How well do first-principles methods describe MoAs2 (C2/m)?

Resistivity at 300 K. Calculations give 51.71 μΩ cm with PBEsol and 61 μΩ cm with r2SCAN. Experiment gives 190 μΩ cm (monoclinic, single crystal, 300 K, four-point ac resistivity).

Band gap. Calculations give 0.00 eV with HSE06, 0.00 eV with LDA, 0.00 eV with optPBE-vdW, 0.00 eV with revTPSS, 0.00 eV with r2SCAN, 0.00 eV with r²SCAN+D3(BJ), 0.00 eV with rev-vdW-DF2, 0.00 eV with MGGAC, 0.00 eV with r²SCAN+SOC, 0.00 eV with mBEEF, 0.00 eV with AM05, 0.00 eV with GAM, 0.00 eV with PBE and 0.00 eV with PBEsol. Experiment gives 0 eV (a metal, no gap).

Superconducting temperature. Calculations give 0.77 K with r²SCAN, by Allen and Dynes formula, 0.67 K with r2SCAN and 0.76 K with r²SCAN, by McMillan's formula. Experiment gives 0.41 K.